Simulation summary

- orthorhombic KNbO3, strained +3.38% in shear between [001] and [100]: DFT-PBEsol total energy per atom referenced to zero strain 3.681 meV/atom, shear stress τ 2.812 GPa
- RuAuZn2 [Fm-3m], on the lattice of RuCuZn2: WC computed band gap Eg 0.00 eV
- Mg2InN [R-3m, #166]: DFT-PBEsol wavenumber of the lowest-lying optical phonon at the Brillouin zone centre (negative if imaginary) 44.87 cm⁻¹
- LaCoBN [P4/nmm]: DFT-r2SCAN E_f -0.98 eV per atom
- TiTaCo2Si2 [Amm2, #38], under biaxial strain of -3.6% in the (010) plane: DFT-r2SCAN average DOS within approximately ±0.2 eV of the Fermi level 0.764 states/eV per atom, total energy per atom referenced to zero strain 12.97 meV/atom, ⟨σ∥⟩ (tension positive) -3.483 GPa
- ScIrGa2 [Cmcm, #63]: DFT-r2SCAN first-shell Ga bond distance (max.) 3.234 Å
- CsLi2P [R-3m, #166]: DFT-HSE06 computed minimum direct energy gap 1.259 eV
- Mg2Zn2STe3 [Pmm2], +3% uniaxial strain along [100]: DFT-r2SCAN computed band gap Eg 1.70 eV
- TaAgPtNi [I-4m2]: DFT-r2SCAN cell volume per atom 14.8 Å3/atom
- Mg3Sc3Rh2 [P-62m, #189]: DFT-r2SCAN average DOS within approximately ±0.2 eV of the Fermi level 0.599 states/eV per atom
- WC-type RuB, under biaxial strain of -1% in the (10-10) plane: SG4 wavenumber of the lowest-lying optical phonon at the Brillouin zone centre (negative if imaginary) 575.3 cm⁻¹
- LiCa2AgI6 [R3, #146]: DFT-PBEsol Voigt–Reuss–Hill shear modulus 7.86 GPa, polycrystalline Young's modulus (Hill) 21.20 GPa, single-crystal elastic constant C11 32.58 GPa, single-crystal elastic constant C12 17.71 GPa, single-crystal elastic constant C13 18.69 GPa
- SiS2 [P3_221, #154], at a pressure of 4.5 GPa: HISS (remark: without LO-TO splitting) top zone-centre optical mode 596 cm⁻¹ [measured: SiS2 (bulk chain structure of edge-sharing tetrahedra, Ibam) at ambient pressure: highest zone-centre phonon = 630 cm⁻¹ (Raman)]
- AgCuCdSiS4 [I-4]: DFT-r2SCAN CBM effective mass 0.21 m_e
- WInO4 [P2_1/c, #14]: DFT-HSE06 E_f -1.76 eV per atom
- Pd6InSb [P-6m2, #187]: DFT (LDA) average DOS within approximately ±0.2 eV of the Fermi level 0.396 states/eV per atom
- ordered Sn0.125Ge0.625Si0.25 [Amm2, #38]: DFT-PBEsol (remark: without LO-TO splitting) top zone-centre optical mode 371 cm⁻¹
- MoVSe4 [P-6m2, #187]: rVV10 (remark: without LO-TO splitting) top zone-centre optical mode 327 cm⁻¹
- Mg2Cd3ZnTe6 [C222, #21]: DD-RSH-CAM computed band gap Eg 2.47 eV
- In2AlBP4 [Amm2, #38]: mBEEF E_f -0.20 eV per atom
- ScHfW4 [F-43m, #216]: PET-OMAD-S (machine-learned potential) (remark: without LO-TO splitting) top zone-centre optical mode 269 cm⁻¹
- FeGa [Cmcm, #63]: DFT-r2SCAN (remark: not the ground state) net spin moment 1.16 μB per atom
- Cu2CdPbS2Se2 [C2, #5]: DFT-r2SCAN ρ 5.860 g cm⁻³, mean nearest-neighbor separation 2.397 Å, cell parameter a 12.76 Å, b 5.760 Å, lattice constant c 5.779 Å, conventional unit cell angle β 116.8 deg
- AgInSO5 [C2/c, #15]: DFT-r2SCAN computed minimum direct energy gap 2.289 eV
- Y2RuNi3 [R-3m, #166]: PET-OMat-S (machine-learned potential) cell volume per atom 15.9 Å3/atom
- Ga4Te3Se [P3m1], +2.25% shear strain between [0001] and [11-20]: TASK computed band gap Eg 1.35 eV
- HfCu2 [P6/mmm, #191], under biaxial strain of +1.5% in the (0001) plane: SG4 (remark: without LO-TO splitting) top zone-centre optical mode 231 cm⁻¹
- TaCu3 [Pm-3m, #221]: SevenNet-l3i5 (machine-learned potential) E_f 0.24 eV per atom
- Ba2Sb2O5 [P2_1/c, #14]: DFT-r2SCAN total (electronic + ionic) dielectric constant 57.4
- MgCdSn2O6 [R3, #146]: DFT-PBEsol total (electronic + ionic) dielectric constant 13.3
- Ti4AuZn [P4/mmm]: DFT-PBEsol incompressibility 136 GPa
- TaNiCo3Cu [R3m, #160]: DFT-r2SCAN E_f 0.00 eV per atom